sX-LDA run on V2MoSe6 (P-6m2) finished: net spin moment = 0.26 Bohr magnetons per atom
optB86b-vdW+U run on Ce2 O2 S1 (P-3m1) finished: net spin moment = 0.40 Bohr magnetons per atom
HISS run on Ru11 Si5 (Pm-3m) (remark: doubtful: the cell isn't fully relaxed) finished: net spin moment = 0.37 Bohr magnetons per atom
DFT-LDA run on iron monoboride (FeB) (Cmcm), +1.5% uniaxial strain along [010], other dimensions held finished: net spin moment = 0.55 Bohr magnetons per atom [experiment: unstrained FeB (Pnma): saturation moment per atom 0.549 μB (powder, magnetometry)]
LDA+U run on Hf2 O8 Ti1 V1 (Pmm2), at 4.5 GPa finished: net spin moment = 0.08 Bohr magnetons per atom
DFT (PBEsol) run on Co5 Cu1 (Cmmm) (remark: doubtful) finished: net spin moment = 1.33 Bohr magnetons per atom
DFT (PBEsol) run on Co5 Mo1 Pt1 Ta1 (P1) finished: net spin moment = 0.22 Bohr magnetons per atom
r2SCAN meta-GGA run on Cr1 N4 Ta1 V2 (R3m), on the lattice of TaNb2CrN4 finished: net spin moment = 0.80 Bohr magnetons per atom
SOGGA run on Co4 Ir1 (C2/m) finished: net spin moment = 1.23 Bohr magnetons per atom
DFT (PBEsol) run on CrAsSiO (Pmmn), spins 90° spiral finished: net spin moment = 0.00 Bohr magnetons per atom
DFT (PBEsol) run on Fe2 Mg1 O3 (Immm), on the lattice of MgCu2O3 finished: net spin moment = 1.33 Bohr magnetons per atom
HSE06 hybrid DFT run on Mn1 O6 Pb1 W1 (P312), spins parallel finished: net spin moment = 0.33 Bohr magnetons per atom
DFT-LDA run on Au5 Mo1 (P-62m) finished: net spin moment = 0.12 Bohr magnetons per atom
r2SCAN+rVV10 run on VNi2S6 (C2/m) finished: net spin moment = 0.12 Bohr magnetons per atom
PBEsol+SOC run on Co1 Ge1 Mn1 Rh1 (F-43m) finished: net spin moment = 1.25 Bohr magnetons per atom [experiment: saturation moment per atom 1.225 μB (LiMgPdSn-type (Y-type) cubic Heusler, 5 K, vibrating sample magnetometry up to 50 kOe)]
PBEsol+SOC run on Mn1 Ni5 Pd1 Pt1 (P4/mmm) finished: net spin moment = 0.73 Bohr magnetons per atom
AM05 run on HfFeNi6 (P4/mmm), -1% uniaxial strain along [001] finished: net spin moment = 0.57 Bohr magnetons per atom
HSE06 hybrid DFT run on Cs1 I3 Ti1 (P6_3/mmc), -1% biaxial strain in the (10-10) plane finished: net spin moment = 0.40 Bohr magnetons per atom
DFT (PBEsol) run on Mn3 O8 W1 (P2) (remark: not the ground state) finished: net spin moment = 0.92 Bohr magnetons per atom
r2SCAN meta-GGA run on Co4 Sc2 Ti1 Zr1 (P4/mmm), +2.4% biaxial strain in the (100) plane (remark: doubtful) finished: net spin moment = 0.28 Bohr magnetons per atom
DFT (PBEsol) run on Ce2Co2TiGeH2 (P4mm) finished: net spin moment = 0.06 Bohr magnetons per atom
PBEsol+U run on Ba2 Ni1 O6 U1 (Fm-3m) finished: net spin moment = 0.20 Bohr magnetons per atom
DFT-LDA run on Cl7 K1 Mn2 (Cmmm) (remark: not the ground state) finished: net spin moment = 0.80 Bohr magnetons per atom
HISS run on Ag1 Cu1 Mn4 Pt2 (C222) (remark: doubtful: the result may have an error that comes from the set-up or the analysis) finished: net spin moment = 0.03 Bohr magnetons per atom